Compound, Space group, Method, Remark, Calculated energy band gap [eV], measured
Ga7Pt3, "Im-3m, no. 229", DFT-r2SCAN, -, 0.00, -
Sc4TiO8, Amm2, DD-r²SCANH, -, 6.07, -
Li2RbI3, "Pmn21, no. 31", DD-r²SCANH with spin-orbit coupling, -, 5.91, -
monoclinic aluminum niobate, -, DFT-HSE06, -, 5.12, -
Hf4Si3AsTe4, "Pmm2, no. 25", DFT-r2SCAN, -, 0.00, -
VCu2LiS4, "P-42m, no. 111", DFT-r2SCAN, -, 1.10, -
zinc cobaltite (ZnCo2O4), "P4122, no. 91", DFT-HSE06, -, 2.44, "ZnCo2O4 (Fd-3m): optical gap 2.26 eV (film, optical transmission)"
ZnPrRbS3, "Cmcm, no. 63", DFT-HSE06, 4f levels left out, 3.40, -
W2HCl5, "Cm, no. 8", r²SCAN+U+rVV10, -, 3.65, -
Al2BaSi2, "Pnma, no. 62", DFT-HSE06, -, 0.00, -
strontium peroxide (SrO2), "I4/mmm, no. 139", DFT-HSE06, -, 4.67, -
Al2CuSi2As5, "C2, no. 5", DFT-HSE06, -, 0.98, -
Bi2SiO5, Cmc21, DFT-HSE06, -, 4.06, -
IrPS, "P213, no. 198", DFT-HSE06, -, 2.70, -
AuMgCuGeTe4, "I-4, no. 82", HSE06+D3, -, 0.83, -
MgAs2Te4, "R-3m, no. 166", vdW-DF-cx, -, 0.40, -
Sc2LuNdO6, "Pmc21, no. 26", DFT-r2SCAN, 4f levels left out, 5.06, -
BaS2, Cmce, rev-vdW-DF2, -, 1.86, "BaS2 (C2/c): band gap 2.7 eV (film, 295 K, optical transmission)"
Au2PdSi2Se6, "Pbam, no. 55", DFT-HSE06, -, 2.15, -
Li2Ag3ReO6, C2/m, DFT-HSE06, -, 1.49, -
AgCu3P8, "P1, no. 1", DFT-r2SCAN, -, 0.92, -
3C-SiC, F-43m, GW (G₀W₀@r²SCAN), -, 2.57, "band gap 2.2 eV (β (cubic, diamond-type))"
Rh4InY3O12, "Pm, no. 6", DFT-r2SCAN, -, 1.28, -
trechmannite (AgAsS2), -, DFT-HSE06, -, 2.16, "AgAsS2 (phase not stated): band gap 2.11 eV (295 K, indirect, polarization parallel to crystal axis, indirect absorption edge)"
Al6Au5HgMg11LiO24, "P-1, no. 2", DFT-HSE06, -, 2.52, -
Bi2SnSb2, "P3m1, no. 156", r²SCAN+rVV10, -, 0.00, -
strontium indate (SrIn2O4), "Fd-3m, no. 227", DFT-HSE06, -, 3.33, "SrIn2O4 (orthorhombic, Pnma): band gap 3.67 eV (powder, diffuse reflectance)"
CdAg2GeS4, "Pmn21, no. 31", DFT-HSE06, -, 1.76, "CdAg2GeS4 (orthorhombic, Pna2_1, Pna21): band gap 2.32 eV"
Re3WC2, "P3m1, no. 156", DFT-r2SCAN, -, 0.00, -
Ti2HfSc5N8, "P2/m, no. 10", DFT-r2SCAN, -, 0.00, -
Ni3Co2Ti4ScLi3Ge5, "P1, no. 1", DFT-HSE06, -, 1.22, -
wurtzite manganese(II) oxide, -, DFT-HSE06, -, 1.96, MnO (Fm-3m): band gap 3.9 eV